Calculated properties

Ti11ReB24 (R-3m)
functional: r2SCAN
atomic volume: 8.5 Å³/atom

hexagonal Na3Sb
functional: r2SCAN+rVV10
atomic volume: 28.8 Å³/atom
expt.: volume = 29.48 Å³/atom (diffraction)